Computed values

We ran HSE06 on Fe2O3 (space group Pna2_1, #33) and found that its Heyd–Scuseria–Ernzerhof (HSE06) energy gap Eg is 3.23 eV. In the lab, Fe2O3 (Pna21) shows a band gap of 2.1 eV (film, Tauc plot).
When SrTa2O6 (space group P4/mmm, #123) is calculated with HSE06, the Heyd–Scuseria–Ernzerhof (HSE06) energy gap Eg is 3.63 eV. As measured, SrTa2O6 (orthorhombic, Pnma) has a band gap of 4.4 eV.
We ran HSE06 on CsVCl3 (space group P6_3/mmc, #194) and found that its Heyd–Scuseria–Ernzerhof (HSE06) energy gap Eg is 4.36 eV.
We ran HSE06 on MgFe2TeCl4 (space group C2, #5) and found that its Heyd–Scuseria–Ernzerhof (HSE06) energy gap Eg is 1.12 eV.
When Sr2CuO2Cl2 (space group I4/mmm) is calculated with HSE06, the Heyd–Scuseria–Ernzerhof (HSE06) energy gap Eg is 2.75 eV. Measurements on it find an optical gap of 2.0 eV (roughly, at the peak of the charge-transfer exciton, at an unstated temperature, from the optical absorption spectrum).
We ran HSE06 on SrFeGaO4 (space group P2/m, #10) and found that its Heyd–Scuseria–Ernzerhof (HSE06) energy gap Eg is 2.42 eV.
We ran HSE06 on Ba2FeRuO6 (space group Fm-3m) and found that its Heyd–Scuseria–Ernzerhof (HSE06) energy gap Eg is 2.31 eV.
When Cs2HgS2 (space group I4/mmm, #139) is calculated with HSE06, the Heyd–Scuseria–Ernzerhof (HSE06) energy gap Eg is 3.05 eV.